DFT results

BaLaPd₂P₂ (space group P-3m1), at 1.5 gigapascals by r2SCAN -> DOS near E_F (about ±0.2 eV) 0.246 states/eV per atom
HfNb2WN4 (space group Pmm2) by r²SCAN+rVV10 (remark: doubtful: it includes the strain energy of another functional's geometry) -> ΔE_f -1.22 eV atom⁻¹
B2 VRu (space group Pm-3m), +3% biaxial strain in the (110) plane by rev-vdW-DF2 -> volume 13.7 Å^3/atom [lab value: unstrained VRu (Pm-3m): volume = 13.37 Å³/atom (diffraction)]
Mg4VSbAs6 (space group Cm) by PBEsol (remark: without LO-TO splitting) -> highest optical phonon frequency at Γ 343 cm⁻¹
Ti2ZnGe (space group P4/mmm) by PBEsol -> lowest q = 0 optical phonon frequency ν_opt (minus sign if imaginary) 159.5 cm⁻¹
Ga₂AlN₂Sb (space group Cm) by N12 -> volume 14.7 Å^3/atom
TaFePtPd (space group I-4m2), (001) plane strained biaxially by -2% by r2SCAN -> net magnetic moment μ 0.53 μB/atom
Ca₂AlTaO₆ (space group Fm-3m) by QSGW -> calculated minimum direct energy gap 6.715 eV